Within PBEsol, TiIr2Au (P4/mmm) (remark: without LO-TO splitting) is found to have a maximum zone-center phonon frequency (no LO-TO splitting) of 207 1/cm.
LiGeNO (R3m, no. 160) was studied in SevenNet-l3i5 (machine-learned potential), where its mean atomic volume equals 11 Å^3/atom.
Within LDA, K2GeCl6 (I4/m) (remark: doubtful: it includes the strain energy of another functional's geometry) is found to have a formation enthalpy of -1.6 eV per atom.
Within r2SCAN+SOC, LaMn2Sb2 (P-3m1) is found to have a density of electronic states g(E) within roughly 0.2 eV on either side of the Fermi level of 0.493 states/eV per atom, a max. atomic spin moment m_s of 3.963 Bohr magnetons and a maximum absolute local orbital moment of 0.014 Bohr magnetons.
CdGe2O5 (C2/c, no. 15) was studied in SevenNet-0 (machine-learned potential), where its mean atomic volume equals 12 Å^3/atom.
MoPt2-type VPt2 was studied in optB86b-vdW (remark: doubtful: it includes the strain energy of another functional's geometry), where its formation enthalpy equals -0.6 eV per atom. Experiment gives VPt2 (Immm) a formation enthalpy of -111.6 kJ/mol (direct synthesis calorimetry at 1473 K).
Within PET-OMAD-S (machine-learned potential), SnSi4Ge2C (Pm, no. 6) (-1% equibiaxial strain in (001)) is found to have a mean atomic volume of 19 Å^3/atom.
Within r2SCAN, K4BeP2 (R-3m, no. 166) is found to have a calculated minimum direct energy gap of 1.588 eV.